TaP (space group I41md, no. 109) was studied in r2SCAN, where its unit-cell parameter a equals 3.322 Å, its c equals 11.41 Å, its volumetric mass density equals 11.18 g/cm3, its ⟨d_NN⟩ equals 2.525 Å and its minimum interatomic distance equals 2.525 Å. When it is measured, a = 3.319, c = 11.341 Å (NbAs type) and the density is 11.1 g/cm³. SrTa2V2O11 (space group Cm, no. 8) was studied in r2SCAN, where its unit-cell parameter a equals 9.527 Å, its cell length b equals 5.549 Å and its c equals 9.514 Å. Within r2SCAN, B5P2AsSb2 (space group R3m, no. 160) is found to have a unit-cell parameter a of 3.454 Å, a c of 42.43 Å, a volumetric mass density of 4.936 g/cm3, a ⟨d_NN⟩ of 2.037 Å and a minimum interatomic distance of 1.928 Å. Within r2SCAN, Bi substituting for Mg in Mg3HgS4 (space group P-43m) (1 in 12) is found to have a unit-cell parameter a of 5.788 Å, an average distance from the impurity site to the 4 nearest atoms of 2.716 Å and an atomic volume change ΔΩ/Ω_0 of 3.397 %. Carbon substituting for oxygen (C(O)) in Ca3SiO (space group Imma, no. 74) (substitution level 1/6) was studied in r2SCAN, where its unit-cell parameter a equals 6.719 Å, its cell length b equals 9.450 Å, its c equals 6.688 Å, its average distance from the impurity site to the 6 nearest atoms equals 2.401 Å and its atomic volume change ΔΩ/Ω_0 equals 2.350 %. Ti10CuSb5 (space group C2) was studied in r2SCAN, where its unit-cell parameter a equals 11.70 Å, its cell length b equals 10.47 Å and its c equals 5.219 Å. NbW3S8 (space group Pm, no. 6) was studied in r2SCAN+D3(BJ), where its unit-cell parameter a equals 6.347 Å, its cell length b equals 3.217 Å, its c equals 11.09 Å, its volumetric mass density equals 6.871 g/cm3, its ⟨d_NN⟩ equals 2.406 Å and its β angle of the conventional unit cell equals 106.0 degrees. Within r2SCAN, C substituting for N (next to 3 Mo and 3 Zr) in ZrMoN2 (space group Pnma) (1 in 16) is found to have a unit-cell parameter a of 5.533 Å, a cell length b of 3.063 Å, a c of 10.44 Å, an average distance from the impurity site to the 6 nearest atoms of 2.225 Å and an atomic volume change ΔΩ/Ω_0 of 0.362 %. Within PBEsol, Ge7S2SeTe4 (space group Cm, no. 8) (remark: doubtful: the cells may differ in a second way, such as a distortion that only some of them made, so their differences needn't come from the stated change) is found to have a unit-cell parameter a of 7.190 Å, a cell length b of 4.034 Å and a c of 22.97 Å. Within r2SCAN, InGa5Al2N8 (space group Cm) is found to have a unit-cell parameter a of 21.57 Å, a cell length b of 3.202 Å and a c of 5.565 Å. MgCoNi2N (space group P2/m, no. 10) was studied in r2SCAN, where its unit-cell parameter a equals 3.726 Å, its cell length b equals 3.811 Å and its c equals 3.811 Å. Within r2SCAN, magnesium substituting for hafnium (Mg(Hf)) in HfNi2Si2 (space group I4/mmm, no. 139) (substitution level 1/5) is found to have a unit-cell parameter a of 3.752 Å, a c of 9.549 Å, an average distance from the impurity site to the 16 nearest atoms of 2.967 Å and an atomic volume change ΔΩ/Ω_0 of 0.730 %. Within PBEsol, a (001) slab of NbRhPt3 (thickness ≈ 8 Å, indexed as {110} in the underlying tetragonal cell) is found to have a unit-cell parameter a of 3.897 Å, a cell length b of 19.90 Å, a ⟨d_NN⟩ of 2.636 Å and a geometric thickness (center to center of the outermost atoms) of 5.712 Å. Selenium substituting for sulfur (Se(S)) (next to 2 Cu and 2 Zr) in a sheet of Cu2ZrS3 (substitution level 1/18) was studied in r2SCAN, where its unit-cell parameter a equals 3.662 Å, its cell length b equals 11.00 Å, its geometric thickness (center to center of the outermost atoms) equals 3.202 Å, its average distance from the impurity site to the 4 nearest atoms equals 2.567 Å and its per-atom area change ΔA/A_0 equals 0.282 %. Within r2SCAN, Ga4Al3N7 (space group Cm, no. 8) is found to have a unit-cell parameter a of 13.68 Å, a cell length b of 3.143 Å and a c of 7.698 Å. RuSn2 (space group I4/mcm, no. 140) was studied in PBEsol, where its unit-cell parameter a equals 6.355 Å and its c equals 5.715 Å. When it is measured, a = 6.389, c = 5.693 Å (diffraction). Within r2SCAN, Sr2ZnGa3Al4 (space group P-4m2, no. 115) is found to have a unit-cell parameter a of 4.364 Å and a c of 11.01 Å. Within r2SCAN, lithium substituting for zinc (Li(Zn)) in ZnGeH6 (space group R-3, no. 148) (substitution level 1/4) is found to have a unit-cell parameter a of 4.568 Å, a c of 12.10 Å, an average distance from the impurity site to the 6 nearest atoms of 1.957 Å and an atomic volume change ΔΩ/Ω_0 of -9.555 %. Within PBEsol, Si6C5Ge (space group P-4m2, no. 115) is found to have a unit-cell parameter a of 3.163 Å and a c of 13.96 Å. Within HSE06, selenium substituting for sulfur (Se(S)) (site 2 of 2) in Ag2Al2S3Te (space group C2, no. 5) (8.33% Se doping) is found to have a unit-cell parameter a of 12.11 Å, a cell length b of 5.847 Å, a c of 6.038 Å, an average distance from the impurity site to the 4 nearest atoms of 2.552 Å and an atomic volume change ΔΩ/Ω_0 of 0.947 %. NbW4 (space group C2/m) was studied in r2SCAN, where its unit-cell parameter a equals 13.15 Å, its cell length b equals 4.507 Å, its c equals 2.766 Å, its volumetric mass density equals 16.94 g/cm3, its ⟨d_NN⟩ equals 2.735 Å and its β angle of the conventional unit cell equals 98.04 degrees. CuInSn2 (space group P4/mmm) was studied in r2SCAN, where its unit-cell parameter a equals 3.215 Å, its c equals 8.811 Å, its volumetric mass density equals 7.583 g/cm3, its ⟨d_NN⟩ equals 2.951 Å and its minimum interatomic distance equals 2.863 Å. Within r2SCAN, Zn substituting for Cd (next to 4 Se) in Cd4HgS3Se2 (space group Cm) (1 in 12) is found to have a unit-cell parameter a of 7.311 Å, a cell length b of 4.221 Å, a c of 17.38 Å, an average distance from the impurity site to the 4 nearest atoms of 2.462 Å and an atomic volume change ΔΩ/Ω_0 of -1.610 %. Within r2SCAN, Sb substituting for Se in Zn3Se2Te (space group Imm2) (1 in 10) is found to have a unit-cell parameter a of 4.133 Å, a cell length b of 12.35 Å, a c of 5.858 Å, an average distance from the impurity site to the 4 nearest atoms of 2.568 Å and an atomic volume change ΔΩ/Ω_0 of 1.389 %. Selenium substituting for bromine (Se(Br)) in Ba2P7Br (space group P21/m, no. 11) (substitution level 1/4) was studied in r2SCAN, where its unit-cell parameter a equals 6.422 Å, its cell length b equals 6.720 Å, its c equals 12.13 Å, its average distance from the impurity site to the 14 nearest atoms equals 3.701 Å and its atomic volume change ΔΩ/Ω_0 equals -0.953 %. Within r2SCAN, Ti2Mo8Ge3Si3 (space group P1, no. 1) is found to have a unit-cell parameter a of 4.917 Å, a cell length b of 7.324 Å and a c of 7.340 Å. Ca2NCl (space group P63/mmc, no. 194) was studied in HSE06, where its unit-cell parameter a equals 3.646 Å, its c equals 13.27 Å, its volumetric mass density equals 2.817 g/cm3, its ⟨d_NN⟩ equals 2.568 Å and its minimum interatomic distance equals 2.433 Å. tusionite (MnB2SnO6) was studied in r2SCAN, where its unit-cell parameter a equals 4.776 Å and its c equals 15.32 Å. When it is measured, a = 4.787, c = 15.3 Å (tusionite, dolomite type). Gallium substituting for germanium (Ga(Ge)) (6-fold site) in Al6Ge5 (space group R-3c, no. 167) (substitution level 1/30) was studied in r2SCAN, where its unit-cell parameter a equals 11.43 Å, its c equals 11.72 Å, its average distance from the impurity site to the 6 nearest atoms equals 2.575 Å and its atomic volume change ΔΩ/Ω_0 equals -0.007 %. L12 Pt3In (space group Pm-3m, no. 221) was studied in r2SCAN, where its unit-cell parameter a equals 4.014 Å, its volumetric mass density equals 17.97 g/cm3, its ⟨d_NN⟩ equals 2.838 Å and its minimum interatomic distance equals 2.838 Å. Experimentally, it has a = 3.992 Å (L1_2) and a density of 18.33 g/cm³ (yixunite, given as specific gravity). Within r2SCAN, ScBN2 (space group C2/m, no. 12) is found to have a unit-cell parameter a of 11.15 Å, a cell length b of 2.701 Å, a c of 5.480 Å, a volumetric mass density of 3.744 g/cm3, a ⟨d_NN⟩ of 1.646 Å and a β angle of the conventional unit cell of 115.8 degrees. Germanium substituting for gallium (Ge(Ga)) (site 2 of 2) in Ga4Al3As7 (space group P1, no. 1) (substitution level 1/8) was studied in PBEsol, where its unit-cell parameter a equals 5.708 Å, its cell length b equals 6.977 Å, its c equals 9.035 Å, its average distance from the impurity site to the 4 nearest atoms equals 2.508 Å and its atomic volume change ΔΩ/Ω_0 equals 1.152 %.